r²SCAN run on GdScB4 (space group P6/mmm) finished: shear modulus = 166.3 GPa, Young's modulus = 379 GPa
r²SCAN run on BaPdSi3 (space group I-4m2) finished: volume = 19.8 Å³/atom
r²SCAN run on triclinic Rb2Li2GeO4 (space group P-1) finished: magnetic moment = 0.00 μB/atom
r²SCAN run on rhombohedral LaAcNi2O6 (space group R32) finished: density = 8.32 g/cm³, energy above competing phases = 7 meV/atom, cohesive energy = 5.86 eV/atom, states at Fermi level = 0.12 per eV per atom
GGA-PBE run on orthorhombic LaTeI (space group Pnma) finished: density = 6.07 g/cm³, energy above competing phases = 93 meV/atom, cohesive energy = 4.14 eV/atom
PBE0 run on tetragonal thorium silicate (ThSiO4) (space group I4_1/a) finished: magnetic moment = 0.00 μB/atom
r2SCAN+rVV10 run on trigonal LiCrTe2 (space group P-3m1) finished: density = 5.65 g/cm³, energy above competing phases = -20 meV/atom, cohesive energy = 3.34 eV/atom
r²SCAN run on orthorhombic silver orthovanadate (Ag3VO4) (space group Fdd2) finished: volume = 14.1 Å³/atom [experiment: Ag3VO4 (C2/c): volume = 14.55 Å³/atom (153 K, diffraction)]
HSE run on vacancy-ordered double perovskite rubidium hexachloroplatinate finished: calculated least direct gap = 3.26 eV
r2SCAN+U run on rhombohedral MnHfO3 (space group R3c) finished: magnetic moment = 0.00 μB/atom
r²SCAN run on rhombohedral ThB2C (space group R-3m) finished: density = 8.89 g/cm³, cohesive energy = 7.08 eV/atom, states at Fermi level = 0.17 per eV per atom
HSEsol run on orthorhombic Cs2SbICl5 (space group Cmmm) finished: volume = 33.7 Å³/atom
HSE run on rhombohedral KBiHf2O6 (space group R3) finished: calculated band gap = 4.74 eV
G0W0 from r2SCAN, before the exciton run on hexagonal SrBe3O4 (space group P-62c) finished: calculated band gap by G0W0, before the exciton = 6.78 eV
r²SCAN run on monoclinic Eu5Nb4O16(AsO4) (space group C2/c) finished: formation energy = -2.98 eV/atom
GGA-PBE run on inverse perovskite Ba3GeO (space group Pnma) finished: magnetic moment = 0.00 μB/atom
r2SCAN+rVV10 run on monoclinic molybdenum trioxide (MoO3) (space group Pm), orbitals: Mo O finished: depth of a free layer's highest filled level below the vacuum's = 7.83 eV, step in the vacuum level across a free layer = 1.77 eV, calculated excess of a free layer's band gap over the crystal's = 0.00 eV, net moment of a free layer = 0 μB per nm², exfoliation energy = 33.7 meV/Å²
the learned potential PET-OMATPES, at its own relaxed structure and not DFT's run on monoclinic Rb2Ni2O5 (space group C2/m) finished: volume, as a learned potential alone relaxes it = 15.23 Å³ per atom, formation energy, as a learned potential alone relaxes it = -1.014 eV per atom, energy above rivals, as a learned potential alone relaxes it = 225 meV per atom
r²SCAN run on orthorhombic Cs2KOsO6 (space group Cmcm) finished: formation energy = -1.44 eV/atom
r2SCANh run on tetragonal NaAgGa2O4 (space group I-4) finished: calculated band gap = 2.18 eV
r2SCAN+rVV10 run on tetragonal Cs2TcI5 (space group P4/mmm) finished: largest atomic moment = 2.90 μB, magnetisation = 0.00 T, lead of parallel spins over the best other order = -118 meV per magnetic atom
a fit to the RPA's screening (on r2SCAN's bands) run on orthorhombic Na2CuAlP2 (space group Ibam) finished: inverse range of the screening = 1.20 Å⁻¹
GGA-PBE run on monoclinic YMoSbO6 (space group P2_1) finished: formation energy = -2.27 eV/atom
r2SCAN+rVV10 run on cubic antiperovskite Ca3AuN finished: magnetic moment = 0.00 μB/atom
GGA-PBE run on tetragonal NaCdAs (space group P4/nmm) finished: volume = 24.3 Å³/atom [experiment: NaCdAs (Pnma): volume = 22.71 Å³/atom (diffraction)]
r2SCAN+rVV10 run on CsLuMgO3 (space group Cmcm) finished: density = 6.78 g/cm³, energy above competing phases = 87 meV/atom, cohesive energy = 5.51 eV/atom
DD-r2SCANH with spin-orbit coupling run on monoclinic Ga2Al4O9 (space group C2/m) finished: excess of the least direct gap over the band gap by DD-r2SCANH = 0.10 eV
r²SCAN run on monoclinic Rb6Te2O9 (space group C2/c) finished: electronic permittivity by r2SCAN = 2.66
r2SCAN+rVV10 run on wurtz-kesterite Ag2FeSiS4 finished: volume = 20.5 Å³/atom
PBE+U fit to orders, Monte Carlo run on KCoFe3O7 (space group P3), transition: Néel finished: Néel temperature by the fit to orders = 1233 K
r²SCAN run on CuFe3Sb2O8 (space group R-3m) finished: formation energy = -1.38 eV/atom
r2SCAN+D4 run on trigonal Zr2TiO3S3 (space group P31m) finished: density = 4.21 g/cm³, energy above competing phases = 221 meV/atom